First-principles data

formula & symmetry & system & method & remark & result & expt. \\
\hline
Mo2 S3 Te1 & P2$_{1}$/m & - & PET-MAD-S 1.6+D3(BJ) (machine-learned potential) & - & volume 20.0 Å³ per atom & - \\
Si3C & P3m1 & neutral Si vacancy (site 1 of 9), 36-atom cell, C-rich & r²SCAN & - & defect formation energy 0.21 eV & - \\
marcasite-type OsP$_{2}$ & Pnnm & - & GGA-PBEsol & - & volume 14.6 Å³ per atom & volume = 14.45 Å³/atom (120 K, diffraction) \\
B1 ZnO & - & (001) face, 6.4 Å film & GGA-PBEsol & - & ionization potential 5.14 eV & ZnO (P63mc): ionisation energy = 7.82 eV (photothreshold) \\
GdNiSi & P4/nmm & - & GGA-PBEsol & - & density of states within about 0.2 eV of the Fermi level 0.813 states/eV per atom; spin polarisation near the Fermi level 13.33 %; largest spin moment on one atom 6.900 μB & - \\
Cd1 H2 O2 & Cm & - & GGA-PBE & - & calculated widest gap near the Fermi level 1.754 eV; calculated gap between filled and empty levels 1.754 eV & Cd1 H2 O2 (P-3m1): band gap = 4.45 eV (nanostructure, 40 nm, optical absorption) \\
zinc-blende CdTe & - & (110) face, 11.7 Å film & LAK & - & electron affinity 3.76 eV & CdTe (F-43m): electron affinity = 4.28 eV \\
Hg1 S2 Te2 Zn3 & P3m1 & - & SevenNet-0 (machine-learned potential) & doubtful: the cell and its end members may not have kept one structure & energy of mixing from Zn2STe and Hg2STe in the P3m1 structure 6.654 meV/atom & - \\
Al1 In1 P2 & I$\bar{4}$m2 & - & GGA-PBE & - & lattice constant a 8.108 Å; lattice constant c 11.45 Å & - \\
Al5 As6 Ga1 & Pmm2 & - & GGA-PBE & - & volume 23.6 Å³ per atom & - \\
B6 La1 & Pm$\bar{3}$m & (111) face, 7.2 Å film & GGA-PBEsol & doubtful & density of states within about 0.2 eV of the Fermi level 0.114 states/eV per atom & - \\
B2CS & - & sheet & DFT-LDA & doubtful & ionization potential 5.14 eV & - \\
Mg1 O2 Zn1 & C2/m & (010) face, 4.5 Å film & r²SCAN & - & surface energy 2.21 J/m² & - \\
Mg4 Se3 Te1 & R3m & (11$\bar{2}$0) face, 10.8 Å film & SCAN & doubtful: it includes the strain energy of another functional's geometry & surface energy 0.46 J/m² & - \\
Hf1 N2 Ti1 & Pmmn & - & MACE-MPA-0 (machine-learned potential) & - & lowest optical phonon at the zone centre (negative if imaginary) 110.1 cm⁻¹ & - \\
K2MoCl6 & Fm-3m & (111) surface, 11.2 Å film & GGA-PBEsol & - & density of states within about 0.2 eV of the Fermi level 0.609 states/eV per atom; spin polarisation near the Fermi level 100 %; largest spin moment on one atom 1.268 μB & - \\